CsPo (space group P63/mmc) by PBEsol -> ΔHf -0.74 eV atom⁻¹
orthorhombic WCo (space group Pmma, no. 51) by WC -> density of states within about 0.4 eV of the Fermi energy 0.905 states/eV per atom
hexagonal ruthenium monoboride (space group P-6m2, no. 187) by HSE06 -> computed band gap 0.00 eV
Ca6SiGeO2 (space group P4/mmm) by BEEF-vdW -> ΔHf -1.55 eV atom⁻¹
cubic BaPbO3 (space group Pm-3m) by HISS (remark: doubtful) -> computed smallest direct gap 1.491 eV
LaRu2AsP (space group I4mm) by PET-OMat-S (machine-learned potential) -> average volume per atom 18.5 A^3/atom
Hf3IrPdIn3 (space group P-6) by r2SCAN -> density of states within about 0.2 eV of the Fermi energy 0.362 states/eV per atom
Ba2AlNbO6 (space group Fm-3m), +2% biaxial strain in the (111) plane by HSE06 -> a-axis length 8.030 Å, D_calc 6.296 g/cm³, average nearest-neighbor distance 2.164 Å, minimum first-shell distance around Ba 2.806 Å, longest Ba–X distance (X = first-shell neighbor) 2.866 Å, lattice strain Δd/d0 of the (111) planes -0.874 %
Na2PdS2 (space group Cmc21) by r2SCAN -> ΔHf -1.01 eV atom⁻¹
monoclinic Co6Ag (space group C2/m, no. 12) by EAM (force field) (remark: without LO-TO splitting) -> highest-frequency Γ mode without LO–TO splitting 286 cm⁻¹
C2H6Cl5SeTa (space group Cmc21), -1% biaxial strain in the (001) plane by HSE06+D3 (remark: doubtful) -> me* 4.89 m0
γ-trigermanium tetranitride (space group Fd-3m, no. 227) by HSE06 -> average volume per atom 9.8 A^3/atom
orthorhombic Ta5CoRu5Pt (space group Imm2, no. 44) by PET-MAD-S 1.6 (machine-learned potential) -> average volume per atom 15.3 A^3/atom
Cd2HgZnTe4 (space group Cm), +3% shear strain between [001] and [010] by HSE06 -> computed smallest direct gap 1.073 eV, strain energy per atom 1.775 meV/atom, σ_shear 0.562 GPa
K2NiF4-type dicalcium germanate (space group I4/mmm, no. 139), -0.75% biaxial strain in the (100) plane by HSE06 -> cell length c 11.63 Å, D_calc 4.452 g/cm³, average nearest-neighbor distance 1.975 Å, minimum first-shell distance around Ca 2.246 Å, longest Ca–X distance (X = first-shell neighbor) 2.643 Å, lattice strain Δd/d0 of the (100) planes 0.507 %; vs expt.: unstrained Ca2GeO4 (K2NiF4 type, I4/mmm): a = 3.7, c = 11.88 Å (298 K, X-ray powder diffraction), density 4.42 g/cm³ (298 K, X-ray density, X-ray powder diffraction)
monoclinic LiBi4Nb3O14 (space group C2/c, no. 15) by HSE06 -> average volume per atom 13.6 A^3/atom; vs expt.: volume 13.56 Å³/atom (293 K, diffraction)
orthorhombic W2Si3C5 (space group Imm2, no. 44), -1.5% uniaxial strain along [010] by LDA -> density of states within about 0.2 eV of the Fermi energy 0.431 states/eV per atom
PbZnS2 (space group P4/mmm) by HSE06 -> computed band gap 0.00 eV
rhombohedral Hf3VC3N (space group R3m, no. 160) by HSE06 -> density of states within about 0.2 eV of the Fermi energy 0.120 states/eV per atom
cubic ZrRuFeSi (space group F-43m, no. 216) by PBEsol -> ΔHf -0.63 eV atom⁻¹
tetragonal ZrPt6Cu (space group P4/mmm, no. 123), at 4 GPa by optPBE-vdW -> density of states within about 0.2 eV of the Fermi energy 0.855 states/eV per atom
trigonal Ba2PbTe3 (space group P-3m1, no. 164), -2% biaxial strain in the (0001) plane by HSE06 (remark: doubtful) -> me* 0.27 m0
monoclinic AlIn5P4Sb2 (space group Cm, no. 8) by HSE12s -> computed band gap 0.64 eV
wurtzite-derived Zn2PN3, +2% biaxial strain in the (001) plane by DSH -> computed smallest direct gap 5.244 eV